Computed values

Ti4GaSn in P-6m2, no. 187 (biaxially strained by -4.5% in the (11-20) plane) was studied in HSE12s, where its D(E) averaged from about 0.2 eV below to about 0.2 eV above EF equals 0.608 states/eV per atom, its ΔE vs. the undeformed cell equals 65.78 meV per atom and its mean in-plane stress (negative in compression) equals -15.32 GPa.

Zr3Cu2 in I4/mmm, no. 139 was studied in HSE12s+SOC, where its D(E) averaged from about 0.2 eV below to about 0.2 eV above EF equals 0.700 states/eV per atom.

LaGaSi2 in P-3m1, no. 164 (at the lattice parameters of LaAlSi2) was studied in SCAN, where its D(E) averaged from about 0.2 eV below to about 0.2 eV above EF equals 0.382 states/eV per atom.

Within HSE06, SbB3N4 in P-4m2, no. 115 is found to have a D(E) averaged from about 0.2 eV below to about 0.2 eV above EF of 0.112 states/eV per atom.

Within HSEsol, La2PtAl3 in R-3m, no. 166 is found to have a D(E) averaged from about 0.2 eV below to about 0.2 eV above EF of 0.435 states/eV per atom.

Within r²SCAN, Ti3Ir2Pt in P4/mmm (+1.2% biaxial strain in the (001) plane) is found to have a D(E) averaged from about 0.2 eV below to about 0.2 eV above EF of 0.986 states/eV per atom and a mean in-plane stress (negative in compression) of 3.792 GPa.

Experiment gives Rh (Fm-3m) a product of resistivity and mean free path of 4.5 10⁻¹⁶ Ω m² (film, by Fuchs' model, Fuchs-Sondheimer fit of resistivity against thickness). Experiment gives Rh (Fm-3m) at ambient pressure a plasma energy of 4.16 eV (from infrared Drude fit, optical) and a plasma energy of 5.19 eV (from infrared Drude fit, optical). hexagonal close-packed rhodium metal (under an applied pressure of 12 GPa) was studied in LDA, where its D(E) averaged from about 0.2 eV below to about 0.2 eV above EF equals 1.469 states/eV per atom, its direction-averaged Drude plasma frequency equals 8.990 eV, its bare in-plane plasma frequency ωp,ab equals 8.413 eV, its unscreened plasma frequency along c equals 10.04 eV, its mean ρ0 × λ over crystal directions equals 3.520 10⁻¹⁶ Ω m² and its basal-plane resistivity scaling figure of merit (ρ0λ) equals 4.344 10⁻¹⁶ Ω m².

Within LDA, Ag3IrAu2 in P4/mmm, no. 123 is found to have a D(E) averaged from about 0.2 eV below to about 0.2 eV above EF of 0.681 states/eV per atom.

Within MS2, dicalcium cuprate (Ca2CuO3) in Immm, no. 71 (uniaxial [100] strain of -3%, laterally clamped) is found to have a D(E) averaged from about 0.2 eV below to about 0.2 eV above EF of 0.115 states/eV per atom.

Within r2SCAN+SOC, MgRu2ZnGa2 in P-3m1, no. 164 is found to have a D(E) averaged from about 0.2 eV below to about 0.2 eV above EF of 0.427 states/eV per atom.

Within AM05, Mg3CdCu2 in P4/mmm, no. 123 is found to have a D(E) averaged from about 0.2 eV below to about 0.2 eV above EF of 0.287 states/eV per atom.

Within r2SCAN+SOC, In2Al2N3As in Pm (-3% biaxial strain in the (001) plane) is found to have a D(E) averaged from about 0.2 eV below to about 0.2 eV above EF of 0.117 states/eV per atom, a ΔE vs. the undeformed cell of 20.77 meV per atom and a mean in-plane stress (negative in compression) of -7.382 GPa.

Within OFR2, NbMo2Se2Te4 in P3m1, no. 156 (under an applied pressure of 1.5 GPa) is found to have a D(E) averaged from about 0.2 eV below to about 0.2 eV above EF of 0.489 states/eV per atom.

Within HLE17, SrNi2Si2 in I4/mmm is found to have a D(E) averaged from about 0.2 eV below to about 0.2 eV above EF of 0.549 states/eV per atom.

Nb2TiMo in Cmm2, no. 35 was studied in SCAN, where its D(E) averaged from about 0.2 eV below to about 0.2 eV above EF equals 1.259 states/eV per atom and its avg. Fermi velocity vF equals 3.521 10⁵ m/s.

Cu6MgAl in P-6m2, no. 187 (at the lattice parameters of Cu6ZnAl) was studied in HSE06, where its D(E) averaged from about 0.2 eV below to about 0.2 eV above EF equals 0.252 states/eV per atom.

Within r2SCAN+SOC, VPd2 in Immm (-2.4% uniaxial strain along [001]) is found to have a D(E) averaged from about 0.2 eV below to about 0.2 eV above EF of 0.807 states/eV per atom, an avg. Fermi velocity vF of 4.188 10⁵ m/s, a ΔE vs. the undeformed cell of 5.065 meV per atom and a σ_uniaxial (tensile > 0) of -4.957 GPa.

In the lab, Fe3Ga (Fm-3m) shows an ordered moment of 1.7 μB (for Fe). Within HSE06, D03 Fe3Ga is found to have a D(E) averaged from about 0.2 eV below to about 0.2 eV above EF of 0.341 states/eV per atom, a DOS spin polarization near EF of -36.19 % and a largest on-site spin moment of 3.215 Bohr magnetons.

YPdAs in P-6m2, no. 187 was studied in optB88-vdW, where its D(E) averaged from about 0.2 eV below to about 0.2 eV above EF equals 0.391 states/eV per atom and its avg. Fermi velocity vF equals 4.660 10⁵ m/s.

Sr2Ni2Ru2Si3Ge in C2, no. 5 (biaxially strained by +1.5% in the (001) plane, cell otherwise fixed) was studied in r2SCAN+rVV10, where its D(E) averaged from about 0.2 eV below to about 0.2 eV above EF equals 0.368 states/eV per atom, its ΔE vs. the undeformed cell equals 5.176 meV per atom and its mean in-plane stress (negative in compression) equals 3.025 GPa.

Within HSE06, BaRhAl6 in P4/mmm, no. 123 is found to have a D(E) averaged from about 0.2 eV below to about 0.2 eV above EF of 0.344 states/eV per atom.

Within PBEsol+SOC, CoTe5 in P2/m (at 2 GPa) is found to have a D(E) averaged from about 0.2 eV below to about 0.2 eV above EF of 0.572 states/eV per atom.

Within HISS+SOC, Nb4GeSiN2 in P-6m2, no. 187 is found to have a D(E) averaged from about 0.2 eV below to about 0.2 eV above EF of 0.371 states/eV per atom.

Cu3In4 in Cmmm (on the lattice of Rh3In4) was studied in TPSS, where its D(E) averaged from about 0.2 eV below to about 0.2 eV above EF equals 0.329 states/eV per atom.

Within PBEsol, AgVGe in P4/nmm, no. 129 (at the lattice parameters of MgVGe) is found to have a D(E) averaged from about 0.2 eV below to about 0.2 eV above EF of 0.957 states/eV per atom, a direction-averaged Drude plasma frequency of 4.184 eV, a bare in-plane plasma frequency ωp,ab of 4.643 eV, an unscreened plasma frequency along c of 3.068 eV, a mean ρ0 × λ over crystal directions of 10.26 10⁻¹⁶ Ω m² and a basal-plane resistivity scaling figure of merit (ρ0λ) of 8.495 10⁻¹⁶ Ω m².

HfTaZnGa in I-4m2, no. 119 was studied in r²SCAN, where its D(E) averaged from about 0.2 eV below to about 0.2 eV above EF equals 0.500 states/eV per atom and its avg. Fermi velocity vF equals 5.141 10⁵ m/s.

Within optB88-vdW, Fe2NiSi in F-43m is found to have a D(E) averaged from about 0.2 eV below to about 0.2 eV above EF of 0.982 states/eV per atom, an avg. Fermi velocity vF of 2.784 10⁵ m/s, a DOS spin polarization near EF of -50.39 % and a largest on-site spin moment of 2.510 Bohr magnetons.

B19 MoRh in Pmma, no. 51 was studied in HISS, where its D(E) averaged from about 0.2 eV below to about 0.2 eV above EF equals 0.593 states/eV per atom and its avg. Fermi velocity vF equals 6.547 10⁵ m/s.

Within r2SCAN-L, Mg6LaZr in P4/mmm, no. 123 is found to have a D(E) averaged from about 0.2 eV below to about 0.2 eV above EF of 0.573 states/eV per atom.

Within optB88-vdW, MgSc2HfN4 in P2/m (+1% uniaxial strain along [100]) is found to have a D(E) averaged from about 0.2 eV below to about 0.2 eV above EF of 0.032 states/eV per atom.

Ti2Ag in I4/mmm, no. 139 (-1% uniaxial deformation along [100]) was studied in GAM, where its D(E) averaged from about 0.2 eV below to about 0.2 eV above EF equals 0.814 states/eV per atom, its avg. Fermi velocity vF equals 2.905 10⁵ m/s, its ΔE vs. the undeformed cell equals 1.266 meV per atom and its σ_uniaxial (tensile > 0) equals -1.149 GPa.

Ti3Ag in Pm-3n (-3% biaxial strain in the (001) plane) was studied in OFR2, where its D(E) averaged from about 0.2 eV below to about 0.2 eV above EF equals 1.137 states/eV per atom, its ΔE vs. the undeformed cell equals 27.47 meV per atom and its mean in-plane stress (negative in compression) equals -8.945 GPa.